DFT results

We ran WC on a substitutional N impurity at the S site in NaLuS2 (sodium lutetium sulfide) (space group R-3m, rhombohedral) (sublattice concentration 1/14) and found that its computed maximum gap around the Fermi energy is 2.220 eV and its computed gap between the highest occupied and lowest unoccupied levels is 0.000 eV.
We ran revPBE on a substitutional Bi impurity at the Sn site in SnHfO4 (space group Cmmm, orthorhombic) (+1.6% biaxial strain in the (100) plane ({110} in the parent tetragonal cell), 1/4 doping) and found that its computed maximum gap around the Fermi energy is 1.565 eV and its computed gap between the highest occupied and lowest unoccupied levels is 0.000 eV.
When a neutral Si antisite on the Hf site in HfSiC2 (space group R3m, rhombohedral) (28-atom supercell) is calculated with PBEsol, the computed maximum gap around the Fermi energy is 1.221 eV and the computed gap between the highest occupied and lowest unoccupied levels is 1.221 eV.
Experiment gives undoped LaGaO3 (Pnma) a band gap of 4.4 eV. When a substitutional Zn impurity at the Ga site in rhombohedral perovskite lanthanum gallate (sublattice concentration 1/6) is calculated with PBE, the computed maximum gap around the Fermi energy is 3.281 eV and the computed gap between the highest occupied and lowest unoccupied levels is 0.000 eV.
When a substitutional Ag impurity at the Zn site (3-fold site) in ordered ZnSn0.5Si0.5O3 (space group R3, rhombohedral) (sublattice concentration 1/8) is calculated with r2SCAN, the computed maximum gap around the Fermi energy is 2.007 eV and the computed gap between the highest occupied and lowest unoccupied levels is 0.000 eV.
We ran PBEsol on a substitutional Mg impurity at the Al site in diaspore (HAlO2) (x_Mg = 25%) and found that its computed maximum gap around the Fermi energy is 5.904 eV and its computed gap between the highest occupied and lowest unoccupied levels is 0.000 eV.
Measurements on Ge0.2Si0.8 (alloy, amorphous) find an optical gap of 1.62 eV (film, hydrogenated (a-Si1-xGex:H), glow discharge). We ran PBE on a substitutional Ga impurity at the Ge site in ordered Ge0.2Si0.8 (space group C2/m, monoclinic) (sublattice concentration 1/6) and found that its computed maximum gap around the Fermi energy is 0.373 eV and its computed gap between the highest occupied and lowest unoccupied levels is 0.000 eV.
We ran rev-vdW-DF2 on a substitutional Ti impurity at the Sc site in ScGeBiTe4 (space group R3m, rhombohedral) (sublattice concentration 1/4) and found that its computed maximum gap around the Fermi energy is 0.237 eV and its computed gap between the highest occupied and lowest unoccupied levels is 0.000 eV.
We ran PBEsol on a neutral N interstitial in GaInScN3 (space group P3m1, trigonal) (24-atom supercell) and found that its computed maximum gap around the Fermi energy is 0.247 eV and its computed gap between the highest occupied and lowest unoccupied levels is 0.000 eV.
We ran LDA on marcasite iron disulfide and found that its computed maximum gap around the Fermi energy is 0.740 eV and its computed gap between the highest occupied and lowest unoccupied levels is 0.740 eV.
When In5BN6 (space group P31m, trigonal) is calculated with PBEsol (remark: doubtful), the computed maximum gap around the Fermi energy is 0.321 eV.
When neutral interstitial Li in ordered Ge0.5Si2.5N4 (space group Pm, monoclinic) (28-atom supercell) is calculated with mBJ, the computed maximum gap around the Fermi energy is 5.138 eV and the computed gap between the highest occupied and lowest unoccupied levels is 0.000 eV.
We ran PBE+D3 on a neutral vacant As site (site 2 of 2) in ordered AlP0.5As0.5 (space group P-4m2, tetragonal) (24-atom supercell) (remark: doubtful) and found that its computed maximum gap around the Fermi energy is 0.731 eV.
We ran PBE+D3(BJ) on a substitutional Mg impurity at the Sb site in Sb2Se2Te (space group R-3m, rhombohedral) (x_Mg = 7.14%) and found that its computed maximum gap around the Fermi energy is 0.401 eV and its computed gap between the highest occupied and lowest unoccupied levels is 0.000 eV.
We ran HSE06@PBE on Li2Si2O5 (space group P2) and found that its computed maximum gap around the Fermi energy is 6.970 eV and its computed gap between the highest occupied and lowest unoccupied levels is 6.970 eV.
Measurements on LiNbO3 (R3c) find a band gap of 4.0 eV (approximate). We ran HSE06@PBE on ferroelectric lithium niobate (space group R3c, rhombohedral) and found that its computed maximum gap around the Fermi energy is 5.467 eV and its computed gap between the highest occupied and lowest unoccupied levels is 5.467 eV.
We ran rev-vdW-DF2 on a substitutional Al impurity at the Ge site in ordered Sn0.25Ge0.125Si0.625 (space group Pm, monoclinic) (sublattice concentration 1/4) and found that its computed maximum gap around the Fermi energy is 0.228 eV and its computed gap between the highest occupied and lowest unoccupied levels is 0.000 eV.
We ran LDA on Nb substituting for Ti (site 1 of 2) in Ti2Si3C5 (space group P3m1) (25% Nb) (remark: doubtful) and found that its computed maximum gap around the Fermi energy is 0.424 eV.
Experiment gives undoped CdS (P63mc) a band gap of 2.5 eV (298 K). When a substitutional Te impurity at the S site in wurtzite cadmium sulfide (space group P63mc, hexagonal) (sublattice concentration 1/24) is calculated with r2SCAN+D3(BJ), the computed maximum gap around the Fermi energy is 1.615 eV and the computed gap between the highest occupied and lowest unoccupied levels is 1.615 eV.
We ran PBE0@PBE on α-beryllium sulfate and found that its computed maximum gap around the Fermi energy is 9.803 eV and its computed gap between the highest occupied and lowest unoccupied levels is 9.803 eV.
We ran PBE on a substitutional P impurity at the S site in a sheet of MoS2 (molybdenum disulfide) (x_P = 4.17%) and found that its computed maximum gap around the Fermi energy is 1.478 eV and its computed gap between the highest occupied and lowest unoccupied levels is 0.066 eV.
We ran r2SCAN on neutral interstitial Li in ordered Sc0.5In0.5N (space group Pmn21, orthorhombic) (32-atom supercell) and found that its computed maximum gap around the Fermi energy is 1.845 eV and its computed gap between the highest occupied and lowest unoccupied levels is 0.000 eV.
When AlGa5N6 (space group P3m1, trigonal) is calculated with PBE+D3, the computed maximum gap around the Fermi energy is 2.277 eV and the computed gap between the highest occupied and lowest unoccupied levels is 2.277 eV.
Experimentally, CsLiMoO4 (F-43m) has an optical gap of 4.2 eV (single crystal, optical absorption edge). We ran HSE06 on CsLiMoO4 (cesium lithium molybdate) (space group F-43m, cubic) and found that its computed maximum gap around the Fermi energy is 5.966 eV and its computed gap between the highest occupied and lowest unoccupied levels is 5.966 eV.
We ran HSE06@PBE on vacancy-ordered double perovskite rubidium hexachloropalladate and found that its computed maximum gap around the Fermi energy is 2.470 eV and its computed gap between the highest occupied and lowest unoccupied levels is 2.470 eV.
In the lab, undoped Tl3SbS3 (R3m) shows a band gap of 1.78 eV (optical spectroscopy). We ran PBEsol on a neutral S interstitial in Tl3SbS3 (space group R3m, rhombohedral) (28-atom supercell) and found that its computed maximum gap around the Fermi energy is 1.068 eV and its computed gap between the highest occupied and lowest unoccupied levels is 1.068 eV.
We ran HSE06@PBE on F substituting for O in RbAuO (space group I4/mmm) (25% F) (remark: doubtful) and found that its computed maximum gap around the Fermi energy is 1.079 eV.
When a substitutional Bi impurity at the Se site (site 1 of 3) in ordered W0.5Mo0.5Se1.5Te0.5 (space group P3m1, trigonal) (sublattice concentration 1/12) is calculated with PBE, the computed maximum gap around the Fermi energy is 0.518 eV and the computed gap between the highest occupied and lowest unoccupied levels is 0.000 eV.
As measured, Hf0.5Ti0.5O2 (orthorhombic, Pbcn) has an optical gap of 3.42 eV (film, annealed, indirect allowed transition, XPS Hf:Ti 0.38:0.62, optical absorption). We ran HSE06 on a substitutional Nb impurity at the Ti site in ordered Hf0.5Ti0.5O2 (space group P21, monoclinic) (x_Nb = 12.5%) and found that its computed maximum gap around the Fermi energy is 3.556 eV, its computed gap between the highest occupied and lowest unoccupied levels is 0.436 eV, its net spin magnetic moment per cell is 1 μB and its maximum local spin moment is 0.563 μB.
When Ga2AlIn3P3As3 (space group P31m, trigonal) is calculated with PBE0, the computed maximum gap around the Fermi energy is 1.651 eV and the computed gap between the highest occupied and lowest unoccupied levels is 1.651 eV.
We ran HSE06@PBE on a substitutional C impurity at the N site in Ge3N4 (germanium nitride) (space group I-43d, cubic) (sublattice concentration 1/16) and found that its computed maximum gap around the Fermi energy is 2.177 eV, its computed gap between the highest occupied and lowest unoccupied levels is 2.177 eV, its net spin magnetic moment per cell is 1 μB and its maximum local spin moment is 0.235 μB.
Measurements on undoped Ge0.8Si0.2 (diamond, random alloy, Fd-3m) find a band gap of 0.85 eV (300 K). We ran r2SCAN on P substituting for Si in Ge4Si (space group R-3m) (1 in 14) and found that its computed maximum gap around the Fermi energy is 0.533 eV and its computed gap between the highest occupied and lowest unoccupied levels is 0.000 eV.